1. ordered TiS₁.₅Se₀.₅ [P3m1]: LDA formation energy -1.46 eV/atom
2. ZrW2S6 [P-3m1]: rev-vdW-DF2 volume 19.0 Å³/atom
3. Co₂CuP₂I₂ [F-43m]: MACE-MPA-0 (machine-learned potential) lowest optical phonon at the zone centre (negative if imaginary) -121.0 cm⁻¹
4. Fe₄Hf₃Ho₆P [P6₃/mmc]: PBE lattice constant a 8.658 Å, lattice constant c 8.983 Å
5. PtPdSi [F-43m], -1.5% biaxial strain in the (001) plane: BLYP (remark: doubtful) energy relative to the unstrained cell 0.028 meV/atom
6. TiIn₂SrO₆ [R32]: BLYP volume 14.6 Å³/atom
7. NbTaNa₂S₆ [R3]: HSE06@PBE theoretical band gap 1.98 eV
8. AlGaCdSe₄ [I-4]: SevenNet-0 (machine-learned potential) bulk modulus 28 GPa
9. TiHfC [R3m], (10-10) plane strained biaxially by +0.5%: PBEsol lattice constant a 3.168 Å, lattice constant c 14.97 Å, density 9.089 g/cm³, mean distance to the nearest neighbour 2.157 Å, shortest distance from C to its first shell of neighbours 2.107 Å, longest distance from C to its first shell of neighbours 2.265 Å
10. CrRe₂ [P-3m1]: LAK volume 14.2 Å³/atom
11. 4H-germanium [P6₃/mmc], (10-10) plane strained biaxially by -1.5%: PBEsol (remark: doubtful: the k-mesh, or the interpolation on it, may be too coarse; without LO-TO splitting) highest zone-center phonon 292 cm-1 [lab value: unstrained Ge (diamond cubic, Fd-3m): highest zone-centre phonon = 300.5 cm⁻¹ (300 K, micro-Raman spectroscopy)]
12. In6As5Sb [P3m1], -3% biaxial strain in the (11-20) plane: LDA volume 27.7 Å³/atom
13. CuNa₃O₃ [P4₂/mnm], (110) in-plane biaxial strain of +1.5%, no out-of-plane cell relaxation: LDA (remark: doubtful) hole mass (harmonic mean over directions) 6.522 m_e
14. MoTe₂ (molybdenum ditelluride), isolated sheet: PET-OMat-S (machine-learned potential) lowest optical phonon at the zone centre (negative if imaginary) 114.9 cm⁻¹
15. SrGeSe₃ [R32]: MACE-MPA-0 (machine-learned potential) volume 28.3 Å³/atom
16. W₃V [Cmmm], (001) plane strained biaxially by +0.5%: PET-MAD-S 1.6 (machine-learned potential) energy relative to the unstrained cell 0.957 meV/atom, mean in-plane stress, positive in tension 1.999 GPa
17. Ag2ZnSnS4 [I-42m]: HSE06@PBE theoretical band gap 1.21 eV
18. ordered AlP₀.₅As₀.₅ [R3m]: MS2 hole mass (harmonic mean over directions) 0.325 m_e
19. GaAl₃Cd₂S₈ [C2], (010) in-plane biaxial strain of +4.5%, no out-of-plane cell relaxation: PET-OMAD-S (machine-learned potential) energy relative to the unstrained cell 21.79 meV/atom, mean in-plane stress, positive in tension 3.175 GPa
20. Be₄CuAs₃ [P-6m2]: PET-OMat-S (machine-learned potential) formation energy 0.37 eV/atom
21. Co₂NCl [P-4m2]: r2SCAN (remark: doubtful: it includes the strain energy of another functional's geometry) formation energy 0.10 eV/atom
22. Ni₃Hf₂Si₄ [Cmce], (001) plane strained biaxially by +1%: PBEsol theoretical band gap 0.00 eV
23. Pt8GeSi3 [P2/m], +1% biaxial strain in the (001) plane, other dimensions held: LDA density of states within about 0.4 eV of the Fermi level 0.273 states/eV per atom
24. PbGeMoO6 [P312]: PBE volume 13.9 Å³/atom